Calculated properties

* PbPtBa (space group No. 187): PET-MAD-S 1.6 (machine-learned potential) (remark: without LO-TO splitting) highest zone-center phonon frequency 129 cm-1
* PbZrO3 (space group P4mm), -0.75% biaxial strain in the (001) plane: DFT (PBEsol) (remark: without LO-TO splitting) highest zone-center phonon frequency 557 cm-1
* Al2AsSb (space group C222): DFT (PBEsol) (remark: without LO-TO splitting) highest zone-center phonon frequency 360 cm-1
* TiSi2O6 (space group No. 21): DFT (PBE) (remark: without LO-TO splitting) highest zone-center phonon frequency 1130 cm-1
* ordered Hg0.5Zn0.5S (space group No. 160), +2% biaxial strain in the (0001) plane: DFT (PBE) (remark: without LO-TO splitting) highest zone-center phonon frequency 301 cm-1
* PdBi2 (space group No. 139): DFT (LDA) (remark: without LO-TO splitting) highest zone-center phonon frequency 112 cm-1
* Ga2PAs (space group Pmn21), +2% biaxial strain in the (001) plane: MACE-MPA-0 (machine-learned potential) (remark: without LO-TO splitting) highest zone-center phonon frequency 336 cm-1
* ordered W0.5Mo0.5N (space group No. 164): DFT (PBEsol) (remark: without LO-TO splitting) highest zone-center phonon frequency 631 cm-1
* rutile titania (space group No. 136), +1% biaxial strain in the (001) plane, other dimensions held: GFN1-xTB (tight binding) (remark: without LO-TO splitting) highest zone-center phonon frequency 645 cm-1; vs measured: unstrained TiO2 (rutile, P42/mnm): highest zone-centre phonon 826 cm⁻¹ (single crystal, B2g mode)
* disodium oxide (space group No. 224), at 2 GPa: PET-OMat-S (machine-learned potential) (remark: without LO-TO splitting) highest zone-center phonon frequency 470 cm-1
* Tl5Sb4Bi (space group I-4m2): DFT (PBE) (remark: without LO-TO splitting) highest zone-center phonon frequency 129 cm-1
* CrWTa2N2 (space group No. 99): PET-OMat-S (machine-learned potential) (remark: without LO-TO splitting) highest zone-center phonon frequency 586 cm-1
* wurtzite cadmium selenide (space group No. 186), -1% uniaxial strain along [0001]: Stillinger-Weber (force field) (remark: without LO-TO splitting) highest zone-center phonon frequency 261 cm-1
* ordered Ga0.5Al0.5As0.5Sb0.5 (space group No. 156), -0.8% biaxial strain in the (0001) plane: PET-OMat-S (machine-learned potential) (remark: without LO-TO splitting) highest zone-center phonon frequency 320 cm-1
* Ti2Si3C5 (space group No. 156), -1% uniaxial strain along [0001]: DFT (PBEsol) (remark: without LO-TO splitting) highest zone-center phonon frequency 857 cm-1
* strontium cyanamide (space group No. 166): PET-OMat-S (machine-learned potential) (remark: without LO-TO splitting) highest zone-center phonon frequency 602 cm-1
* MoTi3ZrN5 (space group No. 160): PET-OMat-S (machine-learned potential) (remark: without LO-TO splitting) highest zone-center phonon frequency 563 cm-1
* InAlSb2 (space group R3m), +6.75% shear strain between [1-100] and [0001]: DFT (r2SCAN) (remark: without LO-TO splitting) highest zone-center phonon frequency 310 cm-1
* B1 cesium chloride: DFT (PBE) (remark: without LO-TO splitting) highest zone-center phonon frequency 87 cm-1; vs measured: CsCl (Pm-3m): highest zone-centre phonon 101 cm⁻¹ (film, far-infrared transmission)
* Pb2ZrRuO6 (space group Fm-3m): SevenNet-0 (machine-learned potential) (remark: without LO-TO splitting) highest zone-center phonon frequency 753 cm-1
* ordered AlSe0.5S0.5, two-dimensional crystal, +2% biaxial strain in its plane: DFT (LDA) (remark: without LO-TO splitting) highest zone-center phonon frequency 474 cm-1
* SnC (space group P63mc): DFT (PBE) (remark: without LO-TO splitting) highest zone-center phonon frequency 626 cm-1
* Ba2CsAsBr2 (space group No. 187): DFT (PBEsol) (remark: without LO-TO splitting) highest zone-center phonon frequency 158 cm-1
* YGe2NbO8 (space group I-4): MACE-MPA-0 (machine-learned potential) (remark: without LO-TO splitting) highest zone-center phonon frequency 732 cm-1